## FeOCl-type zirconium nitride bromide, ε_biax = +0.8% in the (001) plane
LAK results
calculated band gap: 2.32 eV

## ordered HgS0.5Se0.5 (space group P-4m2, #115), ε_biax = +0.5% in the (001) plane
revPBE results
remark: doubtful: it includes the strain energy of another functional's geometry
energy relative to the unstrained cell: -0.420 meV/atom

## CdZnSn2O6 (space group R3), +1% biaxial strain in the (0001) plane
PBE0@PBE results
calculated smallest direct gap: 3.358 eV

## ordered W0.25Mo0.75Te2 (space group Pmm2, #25)
optB86b-vdW results
calculated band gap: 0.75 eV

## MnCdSeTe (space group R3m, #160)
DFT-LDA results
remark: not the ground state
magnetic moment: 1.25 μB per atom

## MoTe2, sheet
GGA-PBEsol results
ionization energy: 4.94 eV

## Pb2Ni3S2 (space group R-3m, #166), ε_biax = -1.5% in the (0001) plane
DFT-LDA results
volume: 16.3 Å³ per atom
observed: unstrained Pb2Ni3S2 (R-3m): volume = 17.51 Å³/atom (diffraction)

## SnHgAu2 (space group P-6m2, #187), external pressure of 0.5 GPa
DFT-LDA results
density of states within about 0.4 eV of the Fermi level: 0.354 states/eV per atom

## IrPtGe2 (space group Pmc21, #26), ε_biax = +1.6% in the (001) plane
GGA-PBEsol results
lattice constant a: 3.734 Å
lattice constant b: 6.279 Å
lattice constant c: 5.479 Å
density: 13.77 g/cm³
mean distance to the nearest neighbour: 2.476 Å
shortest distance from Ir to its first shell of neighbours: 2.472 Å

## BiNi2InSb2 (space group R3m, #160)
PET-OMat-S (machine-learned potential) results
lowest optical phonon at the zone centre (negative if imaginary): 55.80 cm⁻¹

## ordered Zr0.5Hf0.5O2 (space group I-4m2, #119), ε_biax = +3% in the (001) plane
GGA-PBEsol results
volume: 14.3 Å³ per atom

## AlInO3 (space group R3c, #161)
r²SCAN results
electron effective mass: 0.30 electron masses

## A-type Y2O3 (space group P-3m1)
HSE06@PBE results
calculated smallest direct gap: 6.362 eV
observed: Y2O3 (Ia-3): band gap = 5.5 eV

## CuKO (space group I4/mmm, #139), in the RbCuO lattice
GGA-PBEsol results
calculated smallest direct gap: 1.239 eV

## lanthanum hexaboride (space group Pm-3m, #221)
PET-MAD-S 1.6 (machine-learned potential) results
lowest optical phonon at the zone centre (negative if imaginary): 128.5 cm⁻¹

## SnIn2Ag3Au3 (space group P3m1, #156)
vdW-DF-cx results
calculated band gap: 0.00 eV

## H2TiWO6 (space group R3, #146)
PET-OMAD-S (machine-learned potential) results
remark: without LO-TO splitting
highest zone-center phonon: 1312 cm⁻¹

## ordered Ta0.5Nb0.5N (space group Imm2, #44)
PET-MAD-S 1.6+D3(BJ) (machine-learned potential) results
lowest optical phonon at the zone centre (negative if imaginary): 189.8 cm⁻¹

## TaZrTi2Si8 (space group Amm2)
PET-MAD-S 1.6 (machine-learned potential) results
shear modulus (Hill average): 94.87 GPa
Young's modulus (Hill average): 230.8 GPa
Poisson's ratio (Hill average): 0.217
longitudinal speed of sound in a polycrystal: 6.891 km/s
transverse speed of sound in a polycrystal: 4.145 km/s
elastic Debye temperature: 555.3 K

## W3Ti2NbN6 (space group P3m1, #156)
MACE-MPA-0 (machine-learned potential) results
volume: 10.1 Å³ per atom

## fluorite-type barium difluoride
GW (G₀W₀@LDA) results
calculated band gap: 9.82 eV
observed: band gap = 10.5 eV

## AlBNAs (space group P-6m2, #187), ε_biax = +1% in the (0001) plane
LDA (VWN) results
electron effective mass: 0.25 electron masses

## ordered Ga0.75Al0.25P (space group Cm, #8), ε_biax = +3% in the (001) plane
GGA-PBE results
hole mass (harmonic mean over directions): 0.240 m_e
energy relative to the unstrained cell: 17.00 meV/atom
mean in-plane stress, positive in tension: 4.183 GPa

## Nb3GeO8 (space group P4/mmm)
WC results
remark: doubtful
density of states within about 0.4 eV of the Fermi level: 0.381 states/eV per atom

## Pd3IrGeSi3 (space group Pm, #6)
GGA-PBE results
remark: doubtful: it includes the strain energy of another functional's geometry
formation energy: -0.51 eV per atom

## SbNbC2, ultrathin sheet, uniaxial strain of +2.4% in the sheet plane, transverse to the shortest primitive vector
GGA-PBEsol results
remark: doubtful
electron affinity: 5.07 eV

## Hf5CN4 (space group R-3m, #166), ε_biax = +3% in the (0001) plane
GGA-PBE results
remark: doubtful
energy relative to the unstrained cell: 31.34 meV/atom

## fluorite MgF2 (space group Fm-3m), -2% uniaxial strain along [110]
PET-OMAD-S (machine-learned potential) results
lowest optical phonon at the zone centre (negative if imaginary): 223.0 cm⁻¹

## ordered KCl0.5I0.5 (space group P4/mmm, #123), external pressure of 1 GPa
optB88-vdW results
calculated smallest direct gap: 3.677 eV

## Hg3Cd2ZnS3Te3 (space group Cm, #8)
r2SCAN+rVV10 results
volume: 28.8 Å³ per atom

## aluminium nitride, ε_biax = +1% in the (0001) plane
r2SCAN+D4 results
remark: without LO-TO splitting
highest zone-center phonon: 738 cm⁻¹
observed: AlN (F-43m): highest zone-centre phonon = 646 cm⁻¹ (film, infrared spectroscopic ellipsometry)

## ordered Zr0.5Ti0.5O2 (space group P-4m2, #115), external pressure of 4 GPa
revPBE results
calculated band gap: 2.43 eV
observed: Zr0.5Ti0.5O2 (alloy, Pbcn) at ambient pressure: band gap = 3.65 eV (diffuse reflectance at room temperature)